Calculated properties

compound, space group, case, experiment, theory, remark, result
orthorhombic BiPb2NbO6, "Pmm2, no. 25", -, -, SevenNet-l3i5 (machine-learned potential), -, formation energy -1.61 eV per atom
wurtzite BeO, P63mc, -1.6% uniaxial strain along [0001], unstrained BeO (P63mc): volume = 6.90 Å³/atom (diffraction), PBEsol, -, volume 6.8 Å³ per atom
tetragonal CaVS3, "P4mm, no. 99", antiferromagnetic order between adjacent (001) planes, -, LDA, doubtful: it includes the strain energy of another functional's geometry, energy relative to the ferromagnetic start 17.09 meV per V atom
orthorhombic GeSiO4, "C2221, no. 20", -, -, PBEsol, -, volume 15.5 Å³ per atom
scheelite-type ThGeO4, -, -, -, r2SCAN+D3(BJ), -, electron effective mass 0.68 electron masses
AgScGe2O6, R-3, -, -, PBEsol, -, electron effective mass 0.41 electron masses
monoclinic Bi4S3Te3, "Cm, no. 8", -, "Bi2Te1.5S1.5 (alloy, R-3m): band gap = 0.2 eV (ARPES at 10-80 K)", LDA, -, calculated smallest direct gap 0.429 eV
half-Heusler ZrCoAs, -, -, -, PBE, -, lowest optical phonon at the zone centre (negative if imaginary) 213.8 cm⁻¹